First-principles data

With r2SCAN, we obtain for Al2 Mo1 Ti3 in P-3m1, No. 164 a computed band gap of 0.00 eV.
With the RPA on formation and cohesion (on r²SCAN's orbitals), we obtain for MgNi2Sn in Fm-3m a cohesive energy by the RPA of 3.60 eV per atom.
Calculations on anti-Ruddlesden-Popper Ca4Sb2O in I4/mmm with r²SCAN+rVV10 yield a bulk modulus of 55 GPa.
With r2SCAN, we obtain for orthorhombic Y2TiO5 in Pnma a net magnetic moment of 0.00 μB per atom.
Calculations on LiCa2C3H in P4/mbm, No. 127 with r²SCAN+rVV10 yield a computed band gap of 1.54 eV.
Calculations on Bi4 Hg3 Sb2 (001) in P-1, No. 2 with r²SCAN+rVV10 yield a surface energy of 0.42 J/m².
Calculations on chalcopyrite CuGaS2 with an optimally tuned hybrid (PBE-based) yield a tuned share of exact exchange at short range of 25.7 % and a spread of the Wannier function that it's tuned on of 3.21 Å².
Calculations on Co1 O6 Y3 in Cmc21, No. 36 with HSE06 (remark: the magnetic order is undecided) yield a net magnetic moment of 0.40 μB per atom.
Calculations on B4 Fe3 in Immm, No. 71 with PBEsol+DMFT at 600 K with a fixed double counting yield a magnetic ions' share of the states at the poorer edge of the gap by DMFT, taken as 0 if there is no gap or a wide band sets it of 0.00 % and a mean lasting moment of the Fe atoms by DMFT of 0.81 μB.
With r²SCAN+U, we obtain for B2 Ge1 Ni5 O10 in Pmc21, No. 26 a formation energy of -1.73 eV per atom.
With HSE06, we obtain for hexagonal La2O3 in P-3m1 a computed least direct gap of 5.42 eV and a computed band gap with spin-orbit coupling of 5.27 eV. In experiments on it, the band gap is 5.34 eV (optical spectra). In experiments on La2O3 (C-form, Ia-3), the optical gap is 5.6 eV (film, onset of strong absorption, UV absorption edge).
With r²SCAN+rVV10, we obtain for spinel MgSc2S4 a shear modulus of 29 GPa and a Young's modulus of 76 GPa.
Calculations on O3 Pb2 in P21/c, No. 14 with G0W0 with spin-orbit coupling yield a computed band gap of 2.22 eV.
Calculations on Ru2 Si1 (001) in Pnma, No. 62 with r2SCAN yield a surface energy of 2.47 J/m².
With r2SCAN, we obtain for Hf2 O1 Zr2 in P-3, No. 147 a density of 9.89 g/cm³, an energy above competing phases of 0 meV/atom, a cohesive energy of 6.60 eV/atom and a states at Fermi level of 0.35 per eV per atom.
Calculations on Cu1 O3 Ta1 in R-3c, No. 167 with r²SCAN+U yield a formation energy of -2.36 eV per atom.